| Formula | Space group | Case | observed | Theory | Result |
|---|---|---|---|---|---|
| B2 CoGa | Pm-3m | - | - | GGA-PBEsol | density of states N(E) averaged over approximately E_F ± 0.2 eV 0.593 states/eV per atom; Fermi velocity averaged over the Fermi surface 2.629 10⁵ m/s; G_Hill 75.30 GPa; Hill-averaged Young's modulus 201.0 GPa; elastic stiffness coefficient c11 249.9 GPa; elastic stiffness coefficient c12 178.3 GPa |
| rock-salt ScN | Fm-3m | +2.4% uniaxial strain along [110], other dimensions held | - | PW91 | density of states N(E) averaged over approximately E_F ± 0.2 eV 0.019 states/eV per atom; E_strain 7.752 meV per atom; tension-positive uniaxial stress 9.226 GPa |
| B2 CoAl | Pm-3m | - | - | optB86b-vdW | density of states N(E) averaged over approximately E_F ± 0.2 eV 0.416 states/eV per atom; isotropically averaged Drude plasma energy 3.999 eV; (ρλ)_avg over directions 17.14 10⁻¹⁶ Ω m² |
| L12 HfRh₃ | - | - | - | PW91 | density of states N(E) averaged over approximately E_F ± 0.2 eV 0.913 states/eV per atom; Fermi velocity averaged over the Fermi surface 4.209 10⁵ m/s |
| SrCu₂Sb₂ | P-3m1 | - | - | GGA-PBE | density of states N(E) averaged over approximately E_F ± 0.2 eV 0.482 states/eV per atom |
| Mo (molybdenum) | Im-3m | applied [001]–[110] shear of +3% | Mo (Im-3m): product of resistivity and mean free path 7.7 10⁻¹⁶ Ω m² (film, 295 K, by Fuchs' model, Fuchs-Sondheimer fit of resistivity against thickness); unstrained Mo (Im-3m): plasma energy 7.5 eV | GGA-PBE | density of states N(E) averaged over approximately E_F ± 0.2 eV 0.633 states/eV per atom; Fermi velocity averaged over the Fermi surface 7.743 10⁵ m/s; isotropically averaged Drude plasma energy 8.513 eV; (ρλ)_avg over directions 6.119 10⁻¹⁶ Ω m²; σ_shear 3.232 GPa |
| 4H-Ag | P63/mmc | -1.5% biaxial strain in the (0001) plane | - | SCC-DFTB (tight binding) | density of states N(E) averaged over approximately E_F ± 0.2 eV 0.332 states/eV per atom; Fermi velocity averaged over the Fermi surface 11.76 10⁵ m/s; E_strain 4.044 meV per atom; average in-plane stress (tensile positive) -2.572 GPa |
| Ti3CN | R3m | - | - | PW91 | density of states N(E) averaged over approximately E_F ± 0.2 eV 0.729 states/eV per atom; largest on-site spin moment 0.001 Bohr magnetons |